First-principles data

magnesium aluminum hafnium oxide MgAl2HfO6 [Pmma], Pmma ordered phase, 33% dissimilar pairs | MACE-MPA-0 (machine-learned potential) | mean atomic volume: 9.7 Å^3/atom
HfTi3O8 [C2/m], +1.5% uniaxial strain along [010] | PET-MAD-S 1.6 (machine-learned potential) | mean atomic volume: 11.0 Å^3/atom
intermetallic Mo6PtAl [Pm-3] | PET-OMat-S (machine-learned potential) | mean atomic volume: 15.5 Å^3/atom
tantalum bismuth oxide TaBiO4 [Cmcm] | rSCAN | mean atomic volume: 14.1 Å^3/atom [experiment: TaBiO4 (Pnna): volume 13.72 Å³/atom (diffraction)]